full-Heusler Pd<sub>2</sub>LiGe; SevenNet-l3i5 (machine-learned potential); volume per atom 14 Å3/atom
bcc Fe (Im-3m), +2.25% uniaxial strain along [110]; PET-OMat-S (machine-learned potential); volume per atom 12 Å3/atom; vs observed: unstrained Fe (Im-3m): volume = 11.77 Å³/atom (300 K, diffraction)
MoHfN<sub>2</sub> (P-3m1); SevenNet-0 (machine-learned potential); volume per atom 11 Å3/atom
ZrHf3Si4 (Pm), at 2 GPa; LDA; volume per atom 16 Å3/atom
Bi<sub>2</sub>Hf<sub>3</sub>S<sub>3</sub> (P-62m); PET-OMAD-S (machine-learned potential); volume per atom 23 Å3/atom
ordered Ga<sub>0.75</sub>Al<sub>0.25</sub>As (R3m), +2% strain applied along the [1-100] axis; PET-MAD-S 1.6 (machine-learned potential); volume per atom 23 Å3/atom
wurtzite Si<sub>0.5</sub>Ge<sub>0.5</sub> (P6<sub>3</sub>mc), biaxial ε<sub>∥</sub> = +0.8%, (10-10) plane; GGA-PBEsol; volume per atom 22 Å3/atom
La2O3 (P6/mmm), started as P321; GGA-PBE; volume per atom 23 Å3/atom; vs observed: La2O3 (Ia-3): volume = 18.62 Å³/atom (diffraction)
TiP (Fm-3m); GGA-PBEsol; volume per atom 15 Å3/atom
Mo<sub>7</sub>Ti (P2/m); GGA-PBE; volume per atom 16 Å3/atom
GST124 (GeSb<sub>2</sub>Te<sub>4</sub>) (I-4m2); r²SCAN; volume per atom 32 Å3/atom
Rh2O3(II)-type gallium oxide, biaxial ε<sub>∥</sub> = +1.2%, (001) plane; SevenNet-0 (machine-learned potential); volume per atom 10 Å3/atom; vs observed: unstrained Ga2O3 (C2/m): volume = 10.44 Å³/atom (273 K, diffraction)